First-principles data

Calculations on Ag6AlBi (Pmm2) (+0.75% uniaxial strain along [010]) with GGA-PBE yield a V/N of 19.3 Å3/atom.

Calculations on AlGa2InO6 (#146) with GGA-PBEsol yield a V/N of 10.2 Å3/atom.

Calculations on TaRuCN (Pmm2) (at 4 GPa) with revPBE yield a V/N of 10.7 Å3/atom.

When VO2 (P21/c) is measured, the volume is 9.84 Å³/atom (diffraction). With GGA-PBE, we obtain for vanadium dioxide (VO2) (#152) a V/N of 18.7 Å3/atom.

Calculations on Sr4CoPd4P5 (Cmcm) with GGA-PBE yield a V/N of 20.2 Å3/atom.

Calculations on Pb3SSe2 (#71) (+2.4% biaxial strain in the (001) plane) with SevenNet-0 (machine-learned potential) yield a V/N of 29.9 Å3/atom.

Calculations on V2AlC MAX phase (P63/mmc) (+1.2% uniaxial strain along [11-20]) with r²SCAN yield a V/N of 11.9 Å3/atom.

With GGA-PBEsol, we obtain for double perovskite InCuCs2Br6 (at 1.5 GPa) a V/N of 29.1 Å3/atom.

Experimentally, NbN (P-6m2) at ambient pressure has a volume of 10.44 Å³/atom (diffraction). Calculations on WC-type NbN (P-6m2) (at 12 GPa) with r²SCAN yield a V/N of 10.7 Å3/atom.

Experimentally, NbC (Fm-3m) has a volume of 11.16 Å³/atom (diffraction). Calculations on rock-salt NbC (Fm-3m) with LDA yield a V/N of 10.8 Å3/atom.

With rVV10, we obtain for MoReS2Te2 (#156) a V/N of 21.9 Å3/atom.

Calculations on AlIn2As2Sb (#44) (+1.2% biaxial strain in the (010) plane) with GGA-PBE yield a V/N of 30.4 Å3/atom.

With WC, we obtain for PbPd2Sc2 (#127) a V/N of 19.1 Å3/atom.

With SevenNet-0 (machine-learned potential), we obtain for Zr2AlLiO6 (#123) a V/N of 13.6 Å3/atom.

Measurements on unstrained GaInO3 (P63/mmc) find a volume of 11.42 Å³/atom (diffraction). Calculations on GaInO3 (#161) (+1.6% biaxial strain in the (0001) plane) with revPBE yield a V/N of 12.1 Å3/atom.

As measured, LaAlGe (I41md) has a volume of 23.23 Å³/atom (diffraction). Calculations on lanthanum aluminum germanide (LaAlGe) (#109) with GGA-PBE yield a V/N of 23.6 Å3/atom.

Calculations on Hf2LaNaO6 (#121) (+2% biaxial strain in the (110) plane) with SevenNet-0 (machine-learned potential) yield a V/N of 13.9 Å3/atom.

With GGA-PBE, we obtain for TiHfGe2 (#59) a V/N of 17.6 Å3/atom.

With LDA, we obtain for Cd5ZnTe6 (P3m1) (+2.25% biaxial strain in the (11-20) plane) a V/N of 32.9 Å3/atom.

Experimentally, Gd2O3 (Ia-3) has a volume of 15.70 Å³/atom (diffraction). With GGA-PBEsol, we obtain for gadolinium oxide (Gd2O3) (#206) a V/N of 15.4 Å3/atom.

Calculations on Al2GaAs3 (#156) with GGA-PBE yield a V/N of 23.6 Å3/atom.

Calculations on Mo2Ta (#139) with PET-OMat-S (machine-learned potential) yield a V/N of 16.5 Å3/atom.

With GGA-PBE, we obtain for BST50 (BaSrTi2O6) (#225) a V/N of 12.7 Å3/atom.

In the lab, PtBi2 (Pa-3) shows a volume of 25.08 Å³/atom (diffraction). With PET-OMAD-S (machine-learned potential), we obtain for pyrite-type platinum dibismuthide a V/N of 25.3 Å3/atom.